r2SCAN+rVV10 gives TlIBr2 [R-3m, #166] a density of 4.52 g/cm³, an energy above competing phases of 104 meV/atom and a cohesive energy of 2.10 eV/atom.

DFT (r2SCAN) gives Pd2OCl2 [I4_1/amd, #141] an energy of formation of -0.61 eV per atom.

DFT (r2SCAN) predicts that Ni3HgO6 [C2/m, #12] (remark: the magnetic order is undecided) has a largest atomic moment of 0.85 μB, a magnetisation of 0.00 T, a size of the spin polarisation at Fermi level of 100 % and a lead of parallel spins over the best other order of -3 meV per magnetic atom.

r2SCAN+U gives Mn4CaO8 [Pmmn, #59] a largest atomic moment of 3.29 μB, a magnetisation of 0.00 T and a lead of parallel spins over the best other order of -4 meV per magnetic atom.

r2SCAN+U+rVV10 predicts that RuMn2Br7 [C2/m, #12] has an energy of formation of -0.90 eV per atom.

r2SCAN+rVV10 gives BPS4 [I222] a volume of 21.7 Å³ per atom. Experiment gives BPS4 (I222) a volume of 22.15 Å³/atom (diffraction).

DFT (r2SCAN) predicts that GaMn6TmGe5 [Cmm2, #35] has a density of 7.80 g/cm³, an energy above competing phases of 36 meV/atom and a states at Fermi level of 0.43 per eV per atom.

r2SCAN+rVV10 predicts that SnBr2 [P42/mnm] has a density of 4.31 g/cm³, an energy above competing phases of 64 meV/atom and a cohesive energy of 2.91 eV/atom. When SnBr2 (Pnma) is measured, the density is 4.923 g/cm³ and the cohesive energy is 193 kcal/mol (298 K).

DFT (r2SCAN) predicts that KCuRuF7 [C2/c] has a net moment of 0.00 μB per atom.

r2SCAN+rVV10 gives BeGeF4 [P2_1, #4] a calculated band gap of 5.10 eV.

DFT (r2SCAN) predicts that Pb2TiO6C [R-3, #148] has a net moment of 0.00 μB per atom.

DFT-PBE gives A15 V3As [Pm-3n] a volume of 13.2 Å³ per atom.

DFT (r2SCAN) predicts that Th2Pd2Sn [Immm] has a density of 11.12 g/cm³, an energy above competing phases of 97 meV/atom, a cohesive energy of 5.47 eV/atom and a states at Fermi level of 0.64 per eV per atom.

DFT (r2SCAN) predicts that NaInSn2 [C2221] has an energy of formation of -0.21 eV per atom.

r2SCAN+rVV10 gives CaAs2O6 [P-31m, #162] a density of 4.64 g/cm³, an energy above competing phases of -84 meV/atom and a cohesive energy of 4.82 eV/atom.

DFT-PBE gives ZnSrSi [P6_3/mmc, #194] a volume of 24.1 Å³ per atom.

hybrid DFT (HSE06) gives CsAsF4 [C2, #5] a calculated least direct gap of 6.27 eV.

DFT (r2SCAN) gives TaCuF8 [C2/m, #12] (remark: the magnetic order is undecided) a largest atomic moment of 1.03 μB, a magnetisation of 0.18 T and a lead of parallel spins over the best other order of 3 meV per magnetic atom.

r2SCAN+U gives FeLiAsO4 [Pc, #7] an energy of formation of -1.75 eV per atom.

r2SCAN+rVV10 predicts that PdGd2O4 [I4/mmm, #139] has a net moment of 0.00 μB per atom.

DFT (r2SCAN) predicts that Li3NbO4 [Cmcm] has a volume of 11.7 Å³ per atom. Experiment gives Li3NbO4 (C2/m) a volume of 9.48 Å³/atom (300 K, diffraction).

DD-r2SCANH with spin-orbit coupling predicts that KAuCl2 [I4/mcm] has an excess of the least direct gap over the band gap by DD-r2SCANH of 0.79 eV.

DFT-PBE gives InZnGd [P6_3mc, #186] a largest atomic moment of 7.03 μB, a magnetisation of 0.00 T, a size of the spin polarisation at Fermi level of 0.0 % and a lead of parallel spins over the best other order of -2 meV per magnetic atom.

r2SCAN+rVV10 gives V2LiF6 [P4_2/mnm, #136] a density of 3.74 g/cm³, a cohesive energy of 5.12 eV/atom and a states at Fermi level of 0.30 per eV per atom.